Within r2SCAN, SrCuGe2Si (space group I4mm) is found to have a ρλ product along [001] of 78.13 10⁻¹⁶ Ω m².

Within LDA, CaAg3Si (space group I4mm) is found to have an average volume per atom of 19.2 Å^3/atom.

Within PBEsol, BaGaNbO5 (space group C2/c) is found to have an isotropic aggregate V_S of 2.323 km/s and a Debye characteristic temperature from elastic data of 321.5 K.

YLiO2 (space group P63/mmc) was studied in LDA+U, where its conduction-band effective mass equals 0.50 m_0.

Within SevenNet-l3i5+D3(BJ) (machine-learned potential), AsOF (space group P-1) is found to have a lowest zone-center optical phonon frequency (negative if imaginary) of 83.47 cm^-1.

Within LDA, TaNb2S6H3 (space group Cm) is found to have a harmonic mean of the directional hole effective masses of 1.248 m_0.

SnSe2 (space group R-3m) (at a pressure of 6 GPa) was studied in LDA, where its lowest zone-center optical phonon frequency (negative if imaginary) equals 112.8 cm^-1.

Within HSE06, LaZrAg2Sb2 (space group P-3m1) (remark: without LO-TO splitting) is found to have an ω_max(Γ) of 183 cm^-1.

Within r2SCAN0, Cd4SbAsI2 (space group I-4) is found to have a calculated band gap of 2.23 eV.

CaCo2Si2N (space group I4/mmm) was studied in LDA, where its calculated band gap equals 0.00 eV.

Within r2SCAN+D3(BJ), 2H-WSe2 (space group P63/mmc) is found to have a lowest zone-center optical phonon frequency (negative if imaginary) of 22.69 cm^-1.

Within HSE06, Ruddlesden-Popper Sr2TiO4 (sheared by +1.5% between the [001] and [110] axes) is found to have a calculated min. direct gap of 3.663 eV.

Within r2SCAN+rVV10+SOC, CsPb2F5 (space group I4/mmm) is found to have a harmonic mean of the directional hole effective masses of 1.484 m_0.

MgO2 (space group Pa-3) (-1.5% biaxial strain in the (001) plane, other dimensions held) was studied in MS-PBEl, where its calculated min. direct gap equals 4.666 eV. In experiments on MgO2 (Pa-3), the optical gap is 4.41 eV (nanostructure, UV-Vis absorption).

Within r2SCAN, Y2IrIn (space group P4/mmm) is found to have a density of states within about 0.2 eV of the Fermi energy of 0.537 states/eV per atom, an unscreened plasma energy averaged over polarisation directions of 4.470 eV, a ħω_p,ab of 4.881 eV, an intraband plasma energy for polarisation parallel to the c axis of 3.507 eV, a direction-averaged resistivity scaling figure of merit (ρ_0λ) of 16.33 10⁻¹⁶ Ω m² and a bulk resistivity × MFP, basal plane of 14.07 10⁻¹⁶ Ω m².

Within GAM, MoNb2CN2 (space group I4/mmm) is found to have an average volume per atom of 11.0 Å^3/atom.